Calculated properties

crystal; space group; expt.; theory; volume [Å³/atom]
Zn8Se3S5; I-43m; -; r2SCAN+rVV10; 20.4
Ba3InN; Pm-3m; -; DFT (r2SCAN); 35.1
ZrBi2; Pnma; -; DFT (r2SCAN); 27.0
Mg2Cu; P6222; Mg2Cu (Fddd): volume 18.22 Å³/atom (diffraction); DFT (r2SCAN); 17.8
Ca12Si3O16(OH)4; P-42c; -; DFT (PBEsol); 12.0
wurtzite CdTe; P63mc; CdTe (F-43m): volume 34.01 Å³/atom (diffraction); r2SCAN+rVV10; 34.7
Ag5Ir3Te6; Cmcm; -; DFT (r2SCAN); 22.2
TiNb3S6; Pmma; -; r2SCAN+rVV10; 17.9